DFT-PBEsol gives cubic MgCr5O8 in F-43m, cubic (remark: doubtful) a maximum spin magnetic moment on a single atom of 2.907 μ_B.
DFT-PBEsol gives Au5Ni2 in I4/mmm (at 2 GPa) (remark: doubtful) a maximum spin magnetic moment on a single atom of 0.410 μ_B.
DFT-HSE06 gives trigonal MgMoF6 in P-31c, trigonal ((0001) biaxial strain, ε_∥ = +1.6%, ε_⊥ = 0) a maximum spin magnetic moment on a single atom of 1.296 μ_B, an E(ε) − E(0) of 1.221 meV/atom and a mean in-plane stress σ_∥ (positive = tensile) of 0.889 GPa.
DFT-HSE06 gives GeCrF6 in R-3m (on the lattice of GeWF6) a maximum spin magnetic moment on a single atom of 3.722 μ_B.
DFT-r2SCAN predicts that full-Heusler Cu2MnSn (moments aligned ↑↑↓↓) has a maximum spin magnetic moment on a single atom of 3.946 μ_B. In the lab, Cu2MnSn (Heusler, Fm-3m) shows an ordered moment of 4.1 μB (for Mn).
DFT-HSE06 gives rhombohedral LaCrH6 in R-3m, rhombohedral a maximum spin magnetic moment on a single atom of 2.908 μ_B.
DFT-HSE06 gives tetragonal RhCo3Ni2Ga6 in I4/mmm, tetragonal (using the RhCo3Ni2Al6 cell parameters) (remark: doubtful) a maximum spin magnetic moment on a single atom of 1.582 μ_B.
DFT-HSE06 gives monoclinic NiVO4 in C2/m, monoclinic (+3% strain along [010], no Poisson relaxation) a maximum spin magnetic moment on a single atom of 0.961 μ_B.
PBEsol+U predicts that Cu2NiO2 in C2/c (spins up-down-up-down) has a maximum spin magnetic moment on a single atom of 1.614 μ_B and an energy relative to the FM-initialized state of 12.34 meV per Ni atom.
PBEsol+SOC predicts that monoclinic MgMnW2O8 in P2, monoclinic (moments aligned ↑↑↓) has a maximum spin magnetic moment on a single atom of 4.263 μ_B, a maximum on-site orbital magnetic moment (absolute value) of 0.011 μ_B and a ΔE vs. the calculation with initially parallel spins of -20.39 meV per Mn atom.
DFT-HSE06 predicts that tetragonal FeGeAl in I4mm, tetragonal has a maximum spin magnetic moment on a single atom of 1.519 μ_B.
DFT-HSE06 predicts that orthorhombic Cd2FeHgTe4 in Pmm2, orthorhombic has a maximum spin magnetic moment on a single atom of 3.632 μ_B.
DFT-PBEsol gives cubic Cr2AuSe4 in Fd-3m, cubic (moments aligned ↑↑↓↓) a maximum spin magnetic moment on a single atom of 2.537 μ_B, a ΔE relative to the FM-initialised state of 107.9 meV per Cr atom and an electronic DOS in a window of about ±0.4 eV centered on the Fermi energy of 0.510 states/eV per atom.
DFT-PBEsol predicts that monoclinic Sr2MnO3 in C2/c, monoclinic ((001)-plane biaxial strain: -2%) (remark: not the ground state) has a maximum spin magnetic moment on a single atom of 4.079 μ_B, an E(ε) − E(0) of 5.986 meV/atom and a mean in-plane stress σ_∥ (positive = tensile) of -3.049 GPa.
DFT (LDA) predicts that rhombohedral SbNi2GaO6 in R3, rhombohedral has a maximum spin magnetic moment on a single atom of 1.323 μ_B.
B1WC predicts that BaCoSe2O8 in R-3 (spins up-up-down) has a maximum spin magnetic moment on a single atom of 2.685 μ_B and an energy relative to the state initialized with parallel spins of 1.854 meV per Co atom.
HSE12s gives Cs2CuNiCl6 in P-3m1 a maximum spin magnetic moment on a single atom of 1.730 μ_B.
DFT-PBEsol predicts that rhombohedral Mg3ZnV2O8 in R-3m, rhombohedral (+2.4% strain along [0001], no Poisson relaxation) has a maximum spin magnetic moment on a single atom of 0.967 μ_B, an E(ε) − E(0) of 4.694 meV/atom and a stress along the uniaxial loading direction (positive for tension) of 6.439 GPa.
DFT-PBEsol gives UPtGa5 in P4/mmm (remark: doubtful) a maximum spin magnetic moment on a single atom of 0.668 μ_B. Experiment gives it an ordered moment of 0.24 μB (for U, neutron diffraction).
DFT-r2SCAN predicts that monoclinic CaFeOS in P2_1, monoclinic (using the CaFeOSe cell parameters) has a maximum spin magnetic moment on a single atom of 3.421 μ_B.
DFT-r2SCAN gives scheelite GdNbO4 ((001)-plane biaxial strain: +1.2%) a maximum spin magnetic moment on a single atom of 6.751 μ_B.
TASK gives monoclinic CsCrSb2S7 in C2, monoclinic (magnetic configuration: parallel) a maximum spin magnetic moment on a single atom of 2.949 μ_B.
DFT-r2SCAN predicts that Ni2CoAgIn2 in Amm2 has a maximum spin magnetic moment on a single atom of 2.182 μ_B.
DFT-r2SCAN predicts that orthorhombic CaCu3O4 in Cmmm, orthorhombic (-1.5% strain along [010], no Poisson relaxation) has a maximum spin magnetic moment on a single atom of 0.570 μ_B, an E(ε) − E(0) of 3.357 meV/atom and a stress along the uniaxial loading direction (positive for tension) of -6.037 GPa.